DFT results

## ScGe2SbSe5 (P3m1, No. 156)
rev-vdW-DF2 results
remark: doubtful
electron effective mass: 0.58 electron masses

## SrWO4 (I4_1/a, No. 88), under an applied pressure of 6 GPa
HSE06@PBE results
theoretical band gap: 6.35 eV

## YAl2 (Fd-3m, No. 227)
GGA-PBEsol results
volume: 20.1 Å³ per atom

## Ge2SeTe, sheet
rev-vdW-DF2 results
lattice constant a: 4.089 Å
lattice constant b: 4.286 Å
height between the outermost atoms: 8.765 Å

## TiSnS3Se, freestanding sheet, +3% equibiaxial in-plane strain
PET-OMat-S (machine-learned potential) results
energy relative to the unstrained cell: 14.28 meV/atom
mean in-plane stress, positive in tension: 1.779 N/m

## ErPt5 (P6/mmm), -2.4% uniaxial strain along [11-20]
MACE-MPA-0 (machine-learned potential) results
energy relative to the unstrained cell: 6.721 meV/atom
uniaxial stress, positive in tension: -5.070 GPa

## α-GeTe (R3m, No. 160), +1.5% (0001) biaxial strain
revPBE results
remark: without LO-TO splitting
highest zone-center phonon: 140 cm⁻¹
expt.: unstrained GeTe (rhombohedral ferroelectric, R3m): highest zone-centre phonon 127 cm⁻¹ (Raman scattering)

## CdZn2S3 (P3m1), -2.4% uniaxial strain along [1-100]
revPBE+D3(BJ) results
electron effective mass: 0.17 electron masses

## Sn2GeSiO8 (C2, No. 5), -0.75% (100) biaxial strain
GGA-PBEsol results
lattice constant a: 7.094 Å
lattice constant b: 6.975 Å
lattice constant c: 7.611 Å
density: 4.111 g/cm³
mean distance to the nearest neighbour: 1.741 Å
shortest distance from O to its first shell of neighbours: 1.638 Å

## Ti2NbCN2 (Imm2, No. 44)
GGA-PBEsol results
volume: 9.9 Å³ per atom

## CdZnTe2 (R3m, No. 160), under an applied pressure of 2 GPa
GGA-PBE results
remark: without LO-TO splitting
highest zone-center phonon: 178 cm⁻¹

## HfZrTi2O8 (Cmm2, No. 35), +1% axial strain in the [100] direction
MS2 results
remark: doubtful: the result may have an error that comes from the set-up or the analysis
electron effective mass: 1.31 electron masses